Simulation summary

With r2SCAN+rVV10, we obtain for GaTa4Te6Se2 in Imm2 a magnitude of ms(Ta) with SOC of 0.14 Bohr magnetons and a total spin moment M_spin with spin–orbit coupling (SOC) of 0.96 μB per formula unit.

With r²SCAN, we obtain for Mg3Ir4Al in P4/mmm a density of states at the Fermi level with spin-orbit coupling of 0.53 per eV per atom and a binding energy per atom relative to free atoms (SOC included) of 4.79 eV atom⁻¹.

With r2SCAN+rVV10, we obtain for tetragonal Ce₂Sb in I4/mmm a magnetic polarization J of 0.018 T and a spin polarization at EF of -3 %.

Calculations on monoclinic RbCrP₂Se₃S₄ in C2 with r2SCAN+rVV10 yield a V/N of 25.6 Å^3/atom.

With r2SCAN+rVV10, we obtain for monoclinic In₂GaBi in P2₁/m a density of states at the Fermi energy of 0.42 per eV per atom.

With r²SCAN, we obtain for L21 Ir₂MnGa an Ir 5d orbital occupancy per atom of 8.1, an EF-referenced center of mass of the occupied Ir 5d partial DOS of -3.29 eV, a Mn 3d orbital occupancy per atom of 5.5, an EF-referenced center of mass of the occupied Mn 3d partial DOS of -3.08 eV, a Ga 4s orbital occupancy per atom of 1.2 and an EF-referenced center of mass of the occupied Ga 4s partial DOS of -8.07 eV.

Calculations on tetragonal PdCu₄Al₅ in P4/mmm with r²SCAN (remark: metallic, and in good metals electrons carry most of the heat) yield a bulk/shear modulus ratio of 2.88, a longitudinal speed of sound of 5.71 km/s, a shear wave velocity of 2.78 km/s, a mean sound speed of 3.13 km/s, a TD of 394 K and a κph,min of 1.1 W/m·K.

With r²SCAN, we obtain for rhombohedral La₄PtAg₂In in R3̄m an interband ε2 at 3 eV of 9.3 and an interband ε2 at 5 eV of 7.3.

Calculations on monoclinic Cu₂Au₆In in C2/m with r²SCAN yield a reflectance at 450 nm of 52 %, a reflectance at 550 nm of 61 %, a reflectance at 633 nm of 79 % and a reflectance at 650 nm of 83 %.

With r2SCAN+U, we obtain for alluaudite-type NaMnFe₂(PO₄)₃ a V/N of 11.6 Å^3/atom.

With r²SCAN, we obtain for monoclinic K₂Ti₈O₁₇ in C2/m a minimum titanium–oxygen bond distance d_min of 1.76 Å and a minimum potassium–oxygen bond distance d_min of 2.67 Å.

Calculations on orthorhombic LaWN₃ in Ama2 with r²SCAN yield a calculated lowest direct bandgap including spin-orbit interaction of 1.69 eV. In the lab, LaWN3 (R3c) shows a smallest direct gap of 2.2 eV (powder).

With r²SCAN, we obtain for rhombohedral Y₄Rh₂Pd in R3̄m an average Bader volume of Y of 16.9 Å^3, an average Bader volume of Rh of 33.9 Å^3 and an average Bader volume of Pd of 25.1 Å^3.

With r2SCAN+rVV10 shifted to the HSE06 gap, we obtain for monoclinic C₇H₄BClF₃KO in P2₁/c a refractive index at 6° from [001] at a wavelength of 589 nm of 1.49, a refractive index n along [010] at λ = 589 nm of 1.81 and a 589 nm index of refraction with vibration direction approximately normal to (100) of 1.82.

Calculations on orthorhombic PdAgAu₆ in Amm2 with r²SCAN yield a Pd 4d orbital occupancy per atom of 9.5, an EF-referenced center of mass of the occupied Pd 4d partial DOS of -2.14 eV, an Ag 4d orbital occupancy per atom of 9.9, an EF-referenced center of mass of the occupied Ag 4d partial DOS of -4.56 eV, an Au 5d orbital occupancy per atom of 9.8 and an EF-referenced center of mass of the occupied Au 5d partial DOS of -4.19 eV.

With r²SCAN, we obtain for tetragonal Ir₄CuAl₅ in P4/mmm an interband ε2 at 3 eV of 11 and an interband ε2 at 5 eV of 8.0.